{"formula": "Mn2O7Ta2", "sg": "#12", "case": "(110)-oriented surface, 10.5 Å film", "xc": "HSE12s", "remark": "not the ground state", "magnetic moment [μB per atom]": 0.91}
{"formula": "MgMnSi", "sg": "P4/nmm", "case": "(100) surface, 3.8 Å film", "xc": "PBEsol", "magnetic moment [μB per atom]": 0.95}
{"formula": "FeNb2O6", "sg": "C2/m", "case": "(001) surface, 17.9 Å film", "xc": "r2SCAN+rVV10", "magnetic moment [μB per atom]": 0.44}
{"formula": "VPt2SSe5", "sg": "Cm", "case": "sheet, 1 layer", "xc": "LDA", "magnetic moment [μB per atom]": 0.11}
{"formula": "GeMnS4", "sg": "#12", "case": "2D slab, 1 layer", "xc": "LDA", "magnetic moment [μB per atom]": 0.48}
{"formula": "NbMnCoGa", "sg": "F-43m", "case": "(110) surface, 10.4 Å film", "xc": "r2SCAN", "magnetic moment [μB per atom]": 0.92}
{"formula": "Cu4MnSc5", "sg": "#123", "case": "(110)-oriented surface, 9.0 Å film", "xc": "r2SCAN", "remark": "doubtful", "magnetic moment [μB per atom]": 0.27}
{"formula": "NaCrSe2", "sg": "R3m", "case": "(11-20) surface, 9.3 Å film", "xc": "PBEsol+U", "magnetic moment [μB per atom]": 0.75}
{"formula": "Ag3MnS4", "sg": "#121", "case": "(100)-oriented surface, 14.0 Å film", "xc": "HSE12s", "magnetic moment [μB per atom]": 0.25}
{"formula": "V2O3", "sg": "R-3", "case": "(11-20) surface, 9.5 Å film", "xc": "r2SCAN", "magnetic moment [μB per atom]": 0.80}
{"formula": "Co2Ni8Zn", "sg": "C2/m", "case": "(100) surface, 18.2 Å film", "xc": "PBEsol", "magnetic moment [μB per atom]": 0.71}
{"formula": "CuMn4S8", "sg": "#216", "xc": "HSEsol", "remark": "not the ground state", "magnetic moment [μB per atom]": 1.00}
{"formula": "Fe2RhAu", "sg": "I4/mmm", "xc": "AM05", "magnetic moment [μB per atom]": 1.64}
{"formula": "B2CoFe2", "sg": "#127", "case": "(101)-oriented surface, 6.3 Å film", "xc": "HSE06", "magnetic moment [μB per atom]": 1.40}
{"formula": "Ti4Cu5Ag", "sg": "Cmmm", "xc": "HISS", "magnetic moment [μB per atom]": 0.41}
{"formula": "CoPt5", "sg": "Cmmm", "case": "(010) surface, 17.4 Å film", "xc": "PBEsol", "magnetic moment [μB per atom]": 0.55}
{"formula": "As2CaCo4", "sg": "#136", "case": "(100)-oriented surface, 14.4 Å film", "xc": "HSE06", "remark": "doubtful: the cells may be in different spin or electronic states, so their differences needn't come from the stated change", "magnetic moment [μB per atom]": 1.06}
{"formula": "CoO8Re2", "sg": "#164", "xc": "rev-vdW-DF2", "magnetic moment [μB per atom]": 0.27, "lab value": "saturation moment per atom 0.1818 μB (powder, 2 K, VSM M-H curve to 9 T)"}
{"formula": "Zr6VGa2", "case": "(10-10) film, about 13 Å thick (on the ordered crystal's own axes), with Al for the outermost Ga", "xc": "optPBE-vdW", "remark": "doubtful", "magnetic moment [μB per atom]": 0.01}
{"formula": "IrSr2", "case": "(110)-oriented slab, about 8 Å thick, with Co for the outermost Ir", "xc": "PBEsol+SOC", "magnetic moment [μB per atom]": 0.26}
{"formula": "Pb2RuBiO6", "case": "(001) film, about 8 Å thick (on the ordered crystal's own axes), with Sn for the outermost Pb", "xc": "HSE06", "magnetic moment [μB per atom]": 0.30}
{"formula": "BaSrCuSi2O7", "sg": "P21", "xc": "r2SCAN0", "magnetic moment [μB per atom]": 0.08}
{"formula": "Ho2O3", "sg": "P-3m1", "xc": "HSE03", "remark": "not the ground state", "magnetic moment [μB per atom]": 1.60}
{"formula": "CFe2", "sg": "#57", "xc": "PBEsol", "magnetic moment [μB per atom]": 0.90, "lab value": "CFe2 (ε): saturation moment per atom 1.15 μB"}
{"formula": "Co2NbSc", "sg": "#123", "case": "(110)-oriented surface, 4.3 Å film", "xc": "LDA", "magnetic moment [μB per atom]": 0.00}
{"formula": "KCoCl3", "case": "(10-10) film, about 12 Å thick (on the ordered crystal's own axes), with Na for the outermost K", "xc": "SOGGA", "magnetic moment [μB per atom]": 0.60}
{"formula": "CoPtCu4Al", "sg": "Pm", "xc": "HSE06", "remark": "doubtful: the cell isn't fully relaxed", "magnetic moment [μB per atom]": 0.34}
{"formula": "La2O6RhZn", "sg": "#14", "case": "(010)-oriented surface, 11.3 Å film", "xc": "HSE06", "magnetic moment [μB per atom]": 0.10}
{"formula": "Ge2LaMn6Sn4", "sg": "#191", "case": "(10-11)-oriented surface, 4.1 Å film", "xc": "PBEsol", "magnetic moment [μB per atom]": 1.39}
{"formula": "ordered FeGa4Al0.5In0.5", "sg": "#87", "xc": "PBEsol", "magnetic moment [μB per atom]": 0.16}
{"formula": "CoFe3Mo", "sg": "#1", "xc": "PBEsol", "magnetic moment [μB per atom]": 1.57}
{"formula": "FeCo2Ni", "sg": "R3m", "case": "(11-20) surface, 3.7 Å film", "xc": "PBEsol", "magnetic moment [μB per atom]": 1.79}